{"compound": "CoIr16Si15", "space_group": "Cm", "method": "r2SCAN", "remark": "the magnetic order is undecided", "largest atom-resolved magnetic moment [μB]": 2.12, "magnetic polarization J [T]": 0.00, "absolute spin polarisation at the Fermi level [%]": 0.00, "energetic preference for ferromagnetism over the lowest-lying alternative ordering [meV per magnetic atom]": -1}
{"compound": "PrMnO4", "space_group": "I41/amd", "method": "r2SCAN+rVV10", "remark": "4f moments left out", "largest atom-resolved magnetic moment [μB]": 1.43, "magnetic polarization J [T]": 0.00, "energetic preference for ferromagnetism over the lowest-lying alternative ordering [meV per magnetic atom]": -8}
{"compound": "CrSiSe3", "space_group": "R-3", "method": "r2SCAN+rVV10", "largest atom-resolved magnetic moment [μB]": 2.92, "magnetic polarization J [T]": 0.00, "energetic preference for ferromagnetism over the lowest-lying alternative ordering [meV per magnetic atom]": -4}
{"compound": "AgVP2Te6", "space_group": "P1", "method": "r2SCAN+rVV10", "remark": "the magnetic order is undecided", "largest atom-resolved magnetic moment [μB]": 1.93, "magnetic polarization J [T]": 0.08, "energetic preference for ferromagnetism over the lowest-lying alternative ordering [meV per magnetic atom]": 2}
{"compound": "La3HgO2", "space_group": "P4mm", "method": "r2SCAN", "remark": "the magnetic order is undecided", "largest atom-resolved magnetic moment [μB]": 0.11, "magnetic polarization J [T]": 0.06, "absolute spin polarisation at the Fermi level [%]": 22}
{"compound": "Dy2Fe17C3", "space_group": "R-3m", "method": "r2SCAN", "remark": "4f moments left out", "largest atom-resolved magnetic moment [μB]": 3.00, "magnetic polarization J [T]": 1.78, "absolute spin polarisation at the Fermi level [%]": 37, "energetic preference for ferromagnetism over the lowest-lying alternative ordering [meV per magnetic atom]": 137}
{"compound": "Zn3NiSn4P16O48", "space_group": "P1", "method": "r2SCAN", "remark": "the magnetic order is undecided", "largest atom-resolved magnetic moment [μB]": 1.70, "magnetic polarization J [T]": 0.02, "energetic preference for ferromagnetism over the lowest-lying alternative ordering [meV per magnetic atom]": 0.0}
{"compound": "Mg7CrMo16O32", "space_group": "I222", "method": "r2SCAN+U", "remark": "the magnetic order is undecided", "largest atom-resolved magnetic moment [μB]": 3.09, "magnetic polarization J [T]": 0.00, "energetic preference for ferromagnetism over the lowest-lying alternative ordering [meV per magnetic atom]": -201}
{"compound": "Cu7V6O19", "space_group": "P-1", "method": "r2SCAN+U", "largest atom-resolved magnetic moment [μB]": 0.66, "magnetic polarization J [T]": 0.00, "energetic preference for ferromagnetism over the lowest-lying alternative ordering [meV per magnetic atom]": -4}
{"compound": "LiCr3O8", "space_group": "Pnnm", "method": "r2SCAN+U", "largest atom-resolved magnetic moment [μB]": 2.36, "magnetic polarization J [T]": 0.00, "energetic preference for ferromagnetism over the lowest-lying alternative ordering [meV per magnetic atom]": -12}
{"compound": "Sc2Fe3Au", "space_group": "R-3m", "method": "r2SCAN", "largest atom-resolved magnetic moment [μB]": 2.70, "magnetic polarization J [T]": 0.73, "absolute spin polarisation at the Fermi level [%]": 48, "energetic preference for ferromagnetism over the lowest-lying alternative ordering [meV per magnetic atom]": 17}
{"compound": "Gd2SbO2", "space_group": "I4/mmm", "method": "r2SCAN", "largest atom-resolved magnetic moment [μB]": 6.84, "magnetic polarization J [T]": 0.00, "absolute spin polarisation at the Fermi level [%]": 0.00, "energetic preference for ferromagnetism over the lowest-lying alternative ordering [meV per magnetic atom]": -8}
{"compound": "Ca4Fe2O7", "space_group": "Cmce", "method": "r2SCAN", "largest atom-resolved magnetic moment [μB]": 3.57, "magnetic polarization J [T]": 0.00, "energetic preference for ferromagnetism over the lowest-lying alternative ordering [meV per magnetic atom]": -307}
{"compound": "hexagonal perovskite Ba3ZnRu2O9", "method": "r2SCAN", "largest atom-resolved magnetic moment [μB]": 1.41, "magnetic polarization J [T]": 0.00, "energetic preference for ferromagnetism over the lowest-lying alternative ordering [meV per magnetic atom]": -83}
{"compound": "Gd2HfS5", "space_group": "Pnma", "method": "r2SCAN", "largest atom-resolved magnetic moment [μB]": 6.99, "magnetic polarization J [T]": 0.00, "energetic preference for ferromagnetism over the lowest-lying alternative ordering [meV per magnetic atom]": -4}
{"compound": "alpha-MnMoO4-type CrVO4", "experimental value": "CrVO4 (Cmcm): ordered moment 2.1 μB (powder, for Cr, 4.2 K, low-resolution neutron diffraction)", "method": "r2SCAN+U+rVV10", "largest atom-resolved magnetic moment [μB]": 2.32, "magnetic polarization J [T]": 0.00, "energetic preference for ferromagnetism over the lowest-lying alternative ordering [meV per magnetic atom]": -3}